crystal; symmetry; case; method; remark; result; measured
CsCdAs; C2/m, no. 12; -; r²SCAN; -; volume 37 A^3/atom; -
Sn5C2Ge3; R3m, no. 160; P = 4 GPa; r2SCAN+SOC; -; calculated electronic band gap 0.0 eV; -
Ag2Cu3In; P-62m; -; GGA-PBEsol; -; bulk elastic modulus 127 GPa; -
zinc-blende SiGe; -; -; GGA-PBEsol; without LO-TO splitting; highest Γ-point phonon frequency 407 cm⁻¹; Si0.5Ge0.5 (diamond-type random alloy, Fd-3m): highest zone-centre phonon 490 cm⁻¹ (film, 300 K, Raman scattering)
SnP; C2/m, no. 12; -; RS-DDH; -; calculated electronic band gap 0.6 eV; -
Al2InGa2As5; Cm; -1.2% biaxial strain in the (010) plane; GGA-PBEsol; without LO-TO splitting; highest Γ-point phonon frequency 362 cm⁻¹; -
Hf2ZrTiO8; Cmm2, no. 35; -; HSE06; -; calculated Eg (direct) 4.304 eV; -
PbSi3Ge4; R3m, no. 160; -0.75% isotropic strain within the (0001) plane; HSE06; -; volume 23 A^3/atom; -